tantalum(IV) oxide (TaO$_2$) [I4$_1$/a] was studied in MACE-MPA-0 (machine-learned potential), where its atomic volume equals 12.0 A^3/atom. Experiment gives it a volume of 11.31 Å³/atom (diffraction).
Within PET-OMat-S (machine-learned potential), Ga$_4$ZnNi$_3$Sr$_2$ [P$\bar{4}$m2] is found to have an atomic volume of 18.7 A^3/atom.
Within r²SCAN, Ga$_5$In$_3$Sb$_5$As$_3$ [Pmm2] (+1.5% biaxial strain in the (100) plane) is found to have an atomic volume of 29.4 A^3/atom.
Within r2SCAN+rVV10, Ti2NiZn5 [I4/mmm] is found to have an atomic volume of 13.7 A^3/atom.